According to r2SCAN, PtCoSi4 (P4/mmm, tetragonal) (under 3 GPa pressure) has a mean atomic volume of 13.9 Å³/atom. At the r2SCANh level, Al3InN4 (Pm, monoclinic) shows a theoretical VBM–CBM gap of 3.32 eV. At the TPSS level, Sc2InYN4 (Cmmm) (remark: doubtful) shows a harmonic mean of the directional hole effective masses of 0.439 m_e. According to HSE06, MnCo (Pm-3m) (remark: doubtful) has a mean atomic volume of 14.2 Å³/atom. According to MACE-MPA-0 (machine-learned potential), manganese aluminum (P4/mmm, tetragonal) (under 15 GPa pressure) (remark: doubtful: the cells may differ in a second way, such as a distortion that only some of them made, so their differences needn't come from the stated change; without LO-TO splitting) has a highest Γ-point phonon frequency of 338 1/cm. According to HSE06, Rh3Cu6InSn2 (C2/m) has a mean atomic volume of 14.4 Å³/atom. At the PBEsol level, Cu2BeCl4 (I-42m, tetragonal) (under 16 GPa pressure) shows a lowest zone-center optical phonon frequency (negative if imaginary) of 46.50 1/cm. At the PET-OMat-S (machine-learned potential) level, Au5Y (P-62m, hexagonal) shows a lowest zone-center optical phonon frequency (negative if imaginary) of 34.40 1/cm. At the PBEsol level, Ca4N2Se (Cmcm) shows a v_t (polycrystal) of 3.420 km/s and a θ_D^el of 422.4 K. At the GAM level, PbSiC (Cm, monoclinic) shows a D(E) averaged from about 0.2 eV below to about 0.2 eV above E_F of 0.331 states/eV per atom. According to PBEsol, In2ScYN4 (R-3m, rhombohedral) (-0.8% uniaxial deformation along [0001]) has a lattice constant a of 3.333 Å, a lattice parameter c of 31.25 Å, a calculated density of 6.951 g/cm3, a nearest-neighbor distance averaged over all atoms of 2.312 Å, a min. Sc–1NN distance of 2.267 Å and a d_max from Sc to its first coordination shell of 2.267 Å. According to PET-MAD-S 1.6 (machine-learned potential), Mo6N (P-31m, trigonal) has a mean atomic volume of 14.5 Å³/atom. According to rVV10, AlInO3 (C2/m, monoclinic) has an electron band mass of 0.25 m_e. At the MACE-MPA-0 (machine-learned potential) level, MoTaGe2Si2 (C2/m, monoclinic) shows an E_f of -0.28 eV per atom. At the HSE06 level, rhombohedral double perovskite TaBiBa2O6 (-2% isotropic strain within the (10-10) plane) (remark: doubtful: the cells may differ in a second way, such as a distortion that only some of them made, so their differences needn't come from the stated change) shows a theoretical VBM–CBM gap of 3.29 eV. Measurements on TaBiBa2O6 (R-3) find a band gap of 3.2 eV (film, 40 nm, optical absorption). At the MACE-MPA-0 (machine-learned potential) level, Co8Lu3Yb (P-4m2, tetragonal) shows a v_t (polycrystal) of 1.831 km/s and a θ_D^el of 249.8 K.